Computed values

Co2Gd2Si5Ge (Amm2, #38) was studied in r²SCAN, where its formation energy equals -0.60 eV per atom.
Within LDA, MgSr2BaO (P4/mmm, #123) is found to have a formation energy of -1.22 eV per atom.
CdZn3SSeTe2 (Cm, #8) was studied in rev-vdW-DF2 (remark: doubtful: it includes the strain energy of another functional's geometry), where its formation energy equals -0.54 eV per atom.
Within PET-OMat-S+D3(BJ) (machine-learned potential), chalcopyrite InCuS2 is found to have a formation energy of -0.55 eV per atom. As measured, it has a formation enthalpy of -222 kJ/mol (give or take 0.034, from 902 to 1,110 K, by Knudsen-cell mass spectrometry).
Ta2V2W3 (R-3m) was studied in HSE, where its formation energy equals -0.05 eV per atom.
AgAlGe (F-43m) was studied in r²SCAN, where its formation energy equals 0.15 eV per atom.
Within PBEsol+D3(BJ), Hg5Pb3S6Se2 (P3m1, #156) (remark: doubtful: it includes the strain energy of another functional's geometry) is found to have a formation energy of -0.24 eV per atom.
Within r2SCAN+D3(BJ), TiZr2S2Se4 (C2/m, #12) is found to have a formation energy of -1.57 eV per atom.